Computed values

tetragonal BaIrCoB2 in I-4m2, tetragonal
functional: r²SCAN
density of states within about 0.4 eV of the Fermi energy: 0.337 states/eV per atom
largest normal-mode wavenumber at the simulation cell's Brillouin-zone center: 786.9 cm-1

CrB2 in P63/mmc
functional: GGA-PBEsol
V/N: 7.7 Å^3/atom
experiment: CrB2 (P6/mmm): volume = 7.82 Å³/atom (diffraction)

rhombohedral AgScO2 in R-3m, rhombohedral
functional: GGA-PBEsol
V/N: 15.8 Å^3/atom

rhombohedral Ba2LaTaO6 in R-3, rhombohedral
functional: ωB97X
calculated Eg^dir: 10.40 eV

InGa3Al4N8 in P3m1
functional: PET-MAD-S 1.6 (machine-learned potential)
V/N: 11.4 Å^3/atom

monoclinic Au2N2C2SO in Pm, monoclinic, +2% isotropic strain within the (001) plane
functional: PET-OMat-S+D3(BJ) (machine-learned potential)
lowest zone-center optical phonon frequency (negative if imaginary): 65.45 cm-1

Heusler NbRu2Ga in Fm-3m
functional: r²SCAN
density of states within about 0.2 eV of the Fermi energy: 0.045 states/eV per atom

monoclinic K6Au2IBr3 in C2, monoclinic
functional: PET-MAD-S 1.6+D3(BJ) (machine-learned potential)
remark: without LO-TO splitting
highest optical phonon frequency at Γ: 142 cm-1

tetragonal Au2In2BiSb in P-4m2, tetragonal, +1% isotropic strain within the (001) plane
functional: HSE
calculated energy gap: 0.00 eV

hexagonal SrLiBi in P-6m2, hexagonal
functional: HSE
calculated Eg^dir: 0.933 eV
directional harmonic mean hole mass ⟨1/mh*⟩⁻¹: 0.339 m_0
modulus of rigidity (Hill average): 21.54 GPa
E_VRH: 52.22 GPa
elastic stiffness c11: 72.28 GPa
elastic stiffness c12: 16.78 GPa

orthorhombic lithium oxide (Li2O) in Pnma, orthorhombic, uniaxially strained by +0.5% along [010]
functional: HISS
calculated energy gap: 8.56 eV
experiment: unstrained Li2O (Fm-3m): band gap = 8.0 eV

monoclinic Li4Ba3SrP4 in C2/m, monoclinic
functional: LDA
V/N: 23.4 Å^3/atom